Computed values

We ran PBE+D3(BJ) on β-gallium(II) selenide in P6₃/mmc and found that its computed minimum vertical band gap is 0.840 eV. Experiment gives GaSe (P63/mmc) a smallest direct gap of 1.97 eV (powder, diffuse reflectance).
We ran HSE06@PBE on a 2D sheet of InSSbTe₂ and found that its computed minimum vertical band gap is 1.015 eV.
We ran hybrid DFT (HSE06) on O₈Si₂SnZr in I-4m2 (on the lattice of SnGeSi2O8) and found that its computed minimum vertical band gap is 5.645 eV.
We ran GLLB-SC on AlGaInN₃ in P3m1 (-1.2% uniaxial strain along [0001]) and found that its computed minimum vertical band gap is 1.901 eV.
We ran GW (G₀W₀@PBE) on bromellite (beryllia) (+3.38% shear strain between [0001] and [11-20]) and found that its computed minimum vertical band gap is 10.26 eV. In experiments on unstrained BeO (P63mc), the band gap is 10.6 eV.
When Hf2PtNiGe2 in P-4m2 (-1% biaxial strain in the (001) plane) is calculated with r²SCAN0, the computed minimum vertical band gap is 1.703 eV.
We ran hybrid DFT (HSE06) on Ti3GeO8 in Cmmm and found that its computed minimum vertical band gap is 3.150 eV.
When TaSbO5 in Pm is calculated with PBE0, the computed minimum vertical band gap is 4.264 eV.
When O₉SrTa₂Y₂ in I4/mmm (at 4 GPa) is calculated with DFT (r2SCAN), the computed minimum vertical band gap is 2.786 eV.
We ran GW (G₀W₀@LDA) on magnesium dichloride (MgCl₂) in P4₂/mnm and found that its computed minimum vertical band gap is 7.101 eV. When MgCl2 (R-3m) is measured, the band gap is 9.2 eV.
We ran PBE0@PBE on ordered MgS₀.₅Se₀.₅ in P3m1 and found that its computed minimum vertical band gap is 4.274 eV.
When lead zirconate titanate 50/50 (Pb₂ZrTiO₆) in P4mm is calculated with DFT (r2SCAN), the computed minimum vertical band gap is 3.329 eV.